Calculated properties

TiMo3Se7Te (P1), neutral Mo-on-Se antisite (site 2 of 7), cell size N_atoms = 24
functional: r²SCAN
DOS near E_F (about ±0.4 eV): 0.271 states/eV per atom

W3Mo3Al2 (R32)
functional: optPBE-vdW
remark: doubtful: it includes the strain energy of another functional's geometry
heat of formation: -0.1 eV/atom

Ta2WMn (Fm-3m), (110) surface, 11.1 Å film
functional: r²SCAN
remark: doubtful
surface formation energy: 2.7 J/m^2

CrCo5Ga4 (P4/mmm), (101) surface, 8.3 Å film
functional: GGA-PBEsol
average nearest-neighbor distance: 2.383 Å
film thickness (nucleus to nucleus): 7.622 Å
shortest interatomic distance d_min: 2.239 Å

CsRbHgF6 (P3m1), neutral interstitial H, 27 atoms per supercell, pure elements as reference
functional: r²SCAN+SOC
energy of formation: -3.4 eV

Ta3VW2 (P4/mmm)
functional: GGA-PBEsol
minimum optical phonon frequency ω_min at the Γ point (imaginary modes negative): 66.53 1/cm

MnPd5As (P4/mmm), neutral vacant Pd site (11-fold site), 28 atoms per supercell, pure elements as reference
functional: r²SCAN+rVV10
energy of formation: 1.5 eV

La5Ga2 (Ibam)
functional: GGA-PBEsol
mean atomic volume: 29 Å^3/atom

V3Al (Cmmm), neutral vacant Al site, cell size N_atoms = 36
functional: GGA-PBEsol
DOS near E_F (about ±0.4 eV): 1.200 states/eV per atom

(100) Sr4Sn2Bi5 surface (P2/m), slab thickness = 16.0 Å
functional: r²SCAN
electron work function: 4.1 eV

Pb7GaSn (P312)
functional: vdW-DF-cx
remark: doubtful: it includes the strain energy of another functional's geometry
mixing energy relative to Pb7Sn2 and Pb7Ga2 in the P-31m structure: -9.073 meV atom⁻¹

tetragonal YC2 (I4/mmm), La substituting for Y, 1 in 8
functional: r²SCAN
DOS near E_F (about ±0.4 eV): 0.261 states/eV per atom

LaY3O6 (Cm)
functional: DFT-LDA
remark: doubtful: it includes the strain energy of another functional's geometry
mixing energy relative to La2O3 and Y2O3 in the P-3m1 structure: 17.82 meV atom⁻¹

(100) PdIn surface (C2/m), slab thickness = 17.7 Å
functional: HISS
DOS near E_F (about ±0.2 eV): 0.358 states/eV per atom

Ag4Al5 (P-1), Pd-for-Ag substitution (site 1 of 2), substitution level 1/16
functional: r²SCAN
DOS near E_F (about ±0.4 eV): 0.307 states/eV per atom

TiTe (titanium monotelluride) (Pnma)
functional: r²SCAN+rVV10
remark: doubtful: it includes the strain energy of another functional's geometry
heat of formation: -0.8 eV/atom

Sr3Sc4O9 (R3), Hg substituting for Sc (site 2 of 4), 1 in 8
functional: r²SCAN+D3(BJ)
total magnetization of the cell: 1 μB
max. atomic spin moment m_s: 0.157 μB

InGa3Se3S (R3m), neutral Ga-on-Se antisite (site 1 of 3), 32-atom cell, from the pure elements
functional: PET-OMat-S+D3(BJ) (machine-learned potential)
energy of formation: 2.9 eV

KH3Cu2P2O8F2 (C2/m), neutral vacant O site (site 2 of 3), cell size N_atoms = 36
functional: HSE
computed gap between the highest occupied and lowest unoccupied levels: 2.592 eV
total magnetization of the cell: 4 μB
max. atomic spin moment m_s: 0.802 μB

(001) CrAl12 surface (Im-3), slab thickness = 3.7 Å
functional: GGA-PBEsol
DOS near E_F (about ±0.2 eV): 0.619 states/eV per atom
spin polarization P close to the Fermi level: -24.46 %
max. atomic spin moment m_s: 2.550 μB

(100) Pd8AgTe2 surface (C2/m), slab thickness = 13.8 Å
functional: GGA-PBEsol
electron work function: 4.7 eV

BaZnOS (barium zinc oxysulfide) (Pca2_1), (100)-oriented surface, slab thickness = 12.5 Å
functional: HSE
ionisation energy: 4.9 eV

(100) WAlO4 surface (Cmmm), slab thickness = 6.3 Å
functional: HSE
remark: doubtful: it includes the strain energy of another functional's geometry
surface formation energy: 1.8 J/m^2

La3PdPtGe2 (C2/c)
functional: SG4
remark: doubtful: it includes the strain energy of another functional's geometry
heat of formation: -0.9 eV/atom

Ag2Cu2In (R-3m)
functional: SG4
remark: doubtful: it includes the strain energy of another functional's geometry
heat of formation: 0.2 eV/atom

HP2-silicon disulfide (P2_1/c), Na-for-Si substitution (site 3 of 3), substitution level 1/12
functional: GGA-PBEsol
total magnetization of the cell: 1 μB
max. atomic spin moment m_s: 0.253 μB

V2MnBr6 (C2/m), neutral vacant Br site (next to 3 V), cell size N_atoms = 27
functional: r²SCAN+rVV10
remark: not the ground state
average outward displacement of the defect's nearest neighbors: -0.027 Å
maximum host-atom displacement: 0.091 Å

GeSi11C2 (Cm), neutral vacant C site (site 1 of 2), cell size N_atoms = 28
functional: HSE
remark: doubtful: a label or description may not fit the structure that was computed
DOS near E_F (about ±0.4 eV): 0.106 states/eV per atom

Ti5WRu6 (Immm)
functional: HISS
computed VBM–CBM gap: 0.0 eV

V2Ru (P-3m1)
functional: HSE
DOS near E_F (about ±0.2 eV): 0.306 states/eV per atom

CaIrO3-type magnesium metagermanate, Te-for-Ge substitution, substitution level 1/6
functional: LDA+U
computed largest energy gap near the Fermi level: 1.751 eV
computed gap between the highest occupied and lowest unoccupied levels: 1.751 eV
measured: undoped MgGeO3 (Pbca): optical gap = 5.68 eV (polycrystal, 295 K, diffuse reflectance)

rhombohedral cadmium metastannate, Ca-for-Sn substitution, substitution level 1/8
functional: r²SCAN+D3(BJ)-ATM
substitution energy E_sub: 1.8 eV